First-principles data

ScOs2Sb (Fm-3m) | r2SCAN+rVV10 | volume 16.1 A^3/atom
titanium vanadium hydride TiV2H6 (I4/mmm) | DFT (r2SCAN) | volume 6.4 A^3/atom
intermetallic Li7Ca4Bi5 (I-4) | DFT (r2SCAN) | volume 28.6 A^3/atom
sodium nickel arsenide NaNiAs (P63/mmc) | DFT (r2SCAN) | volume 19.4 A^3/atom
TlLaOSe (P4/nmm) | DFT (r2SCAN) | volume 24.6 A^3/atom
AgFeOF2 (Pmma) | r2SCAN+U | volume 12.1 A^3/atom
cesium rubidium mercury fluoride CsRb3Hg2F4 (P4mm) | DFT (r2SCAN) | volume 25.9 A^3/atom
SnSe (tin selenide) (P213) | DFT-PBE | volume 33.9 A^3/atom; vs measured: SnSe (Fm-3m): volume = 27.27 Å³/atom (diffraction)
intermetallic Li5Sn (Cmcm) | DFT-PBE | volume 17.6 A^3/atom
hafnium cobalt hydride Hf2CoH5 (I4cm) | DFT (r2SCAN) | volume 8.1 A^3/atom
barium manganese molybdenum oxide Ba4Mn3MoO12 (R3m) | r2SCAN+U | volume 13.7 A^3/atom
scandium titanium selenide ScTiSe2 (P-3m1) | DFT (r2SCAN) | volume 19.8 A^3/atom
Na2BC3N3 (P-62m) | DFT (r2SCAN) | volume 14.0 A^3/atom
LiFeS2 (I-42d) | DFT-PBE | volume 19.6 A^3/atom
CuBS2 (I-42d) | DFT-PBEsol | volume 13.8 A^3/atom
Ca2Ge2Bi (Immm), no spin | DFT (r2SCAN) | volume 26.1 A^3/atom
YNiP (Pnma) | DFT-PBE | volume 16.2 A^3/atom
Ag3IrO4 (P-1) | DFT (r2SCAN) | volume 13.7 A^3/atom
OsP4 (osmium tetraphosphide) (C2/c) | DFT (r2SCAN) | volume 16.0 A^3/atom
GeAs2Te4 (R-3m) | DFT (r2SCAN) | volume 28.6 A^3/atom
MnSbF8 (C2/c) | r2SCAN+U+rVV10 | volume 12.8 A^3/atom
intermetallic Ba2AuBi (Cmcm) | DFT (r2SCAN) | volume 41.9 A^3/atom
strontium lead nickel oxide Sr3PbNiO6 (R-3c) | DFT (r2SCAN) | volume 14.0 A^3/atom
KCa2CuO2Cl3 (Pmma) | DFT (r2SCAN) | volume 19.7 A^3/atom